Calculations on a neutral B vacancy (site 1 of 2) in BN [P-6m2] (36-atom cell) with PBE0 yield a theoretical maximum gap around the Fermi energy of 3.370 eV, a theoretical HOMO-LUMO energy gap ΔE_HL of 0.000 eV, a total spin moment m_s of the cell of 1.018 μ_B and a maximum atom-resolved spin moment of 0.264 μ_B. As measured, undoped BN (P-6m2) has an optical gap of 6.04 eV (deep-UV cryogenic micro-photoluminescence of the exciton).

Calculations on a (11-20)-oriented Al2PAs surface [P3m1] (t_film = 11.9 Å) with PET-MAD-S 1.6 (machine-learned potential) yield a surface energy of 0.81 J/m².

Calculations on a (001)-oriented body-centered cubic Mo surface (t_film = 6.3 Å) with DFT-LDA yield an electronic DOS in a window of about ±0.2 eV centered on the Fermi energy of 1.292 states/eV per atom.

Calculations on a freestanding sheet of In8Te4Se3S with PBE+D3(BJ) (remark: doubtful: it includes the strain energy of another functional's geometry) yield a ΔE_mix vs. isostructural 2D In2TeSe and 2D In2TeS of -0.558 meV/atom.

With r2SCAN meta-GGA, we obtain for As at the Sn position (site 1 of 3) in Sn3Si5 [Pmm2] (substituted fraction x = 1/12) a length of lattice vector a of 4.088 angstrom, a cell parameter along the b axis of 4.156 angstrom, a unit-cell parameter c of 11.67 angstrom, an avg. dopant–NN distance (4 neighbors) of 2.473 angstrom and an atomic volume change ΔΩ/Ω_0 of -1.517 %.

Calculations on Ga4PbSi [R3m] with GGA-PBE yield an electronic DOS in a window of about ±0.4 eV centered on the Fermi energy of 0.423 states/eV per atom.

Calculations on BaPb3 [R-3m] with GGA-PBEsol yield a length of lattice vector a of 7.277 angstrom, a unit-cell parameter c of 25.48 angstrom, a volumetric mass density of 9.708 g/cm^3, an avg. NN distance r_NN of 3.362 angstrom and a minimum nearest-neighbour distance of 3.201 angstrom. Experiment gives BaPb3 (R-3m) a = 7.287, c = 25.77 Å (hR9) and a density of 9.62 g/cm³ (Mg3In type, single crystal, X-ray density, single-crystal X-ray diffraction).

With PBE0@PBE, we obtain for a (0001)-oriented K3P surface [P63/mmc] (t_film = 14.6 Å) an electron affinity (EA) of 1.34 eV.

Calculations on CuPt-ordered InGaSb2 with r2SCAN meta-GGA yield a length of lattice vector a of 4.488 angstrom, a unit-cell parameter c of 22.05 angstrom, a volumetric mass density of 5.545 g/cm^3, an avg. NN distance r_NN of 2.705 angstrom and a minimum nearest-neighbour distance of 2.656 angstrom.

With DFT-LDA, we obtain for Pb at the In position (site 2 of 2) in In2Ga2AsSb3 [R3m] (substituted fraction x = 1/8) an electronic DOS in a window of about ±0.4 eV centered on the Fermi energy of 0.116 states/eV per atom.

Calculations on 3R-WS2 [R3m] with PBE+D3(BJ) yield an effective mass of electrons of 0.53 m_0.

With GGA-PBEsol, we obtain for a (11-20)-oriented CdHgSTe surface [P3m1] (t_film = 4.4 Å) a VBM depth below vacuum of 5.55 eV.

With GGA-PBEsol, we obtain for the (010) surface of PdSeS [P21/c] (5.8 Å film) a VBM depth below vacuum of 5.22 eV.

Calculations on a (001)-oriented beta-NbNO surface (t_film = 10.3 Å) with GGA-PBE yield a surface energy of 1.28 J/m².

With PBE+D3(BJ), we obtain for a freestanding sheet of B4N3P [R-3m] (3 monolayers) a cleavage energy of 0.31 J/m².

Calculations on a freestanding sheet of PbSi3C3Sn with PBE+D3 (remark: doubtful) yield a WF of 4.08 eV.

With GGA-PBE, we obtain for HfNiSi2 [Pmn21] an electronic DOS in a window of about ±0.2 eV centered on the Fermi energy of 0.281 states/eV per atom.

With BLYP, we obtain for a (110)-oriented MoNiSi surface [F-43m] (t_film = 9.8 Å) a theoretical energy band gap of 0.00 eV.

With DFT-LDA, we obtain for ZrTiSi2 [P21/m] a minimum nearest-neighbour distance of 2.396 angstrom.

With revPBE, we obtain for a (110)-oriented IrCo2Ni surface [Pmmm] (t_film = 4.2 Å) (remark: not the ground state) an electronic DOS in a window of about ±0.2 eV centered on the Fermi energy of 1.448 states/eV per atom, a spin polarization near the Fermi level of -50.16 % and a maximum atom-resolved spin moment of 1.860 μ_B.

With DFT-LDA, we obtain for Mo2TaNbO8 [Cmm2] a volumetric mass density of 7.406 g/cm^3, an avg. NN distance r_NN of 1.975 angstrom, a length of lattice vector a of 6.875 angstrom, a cell parameter along the b axis of 6.889 angstrom, a unit-cell parameter c of 5.622 angstrom and an avg. distance from Ta to its 6 NNs of 2.026 angstrom.

With SevenNet-0 (machine-learned potential), we obtain for SnGe2SiO8 [P2] a ΔH_f of -1.81 eV per atom.

With GGA-PBE, we obtain for CdSn5O6 [Pmm2] a length of lattice vector a of 3.934 angstrom, a cell parameter along the b axis of 11.54 angstrom and a unit-cell parameter c of 4.934 angstrom.

Calculations on Mo3ReS5Te3 [Pm] with rev-vdW-DF2 yield a ΔH_f of -0.54 eV per atom.